the tetragonal GaZn2AgS4(102) surface (space group I-42m) was studied in r2SCAN, where its ionization potential equals 6.05 eV. Within r2SCAN, orthorhombic CuY2KS4 (space group Cmcm) is found to have a volume of 22.7 Å³/atom. When CuY2KS4 (Cmcm) is measured, the volume is 22.50 Å³/atom (diffraction).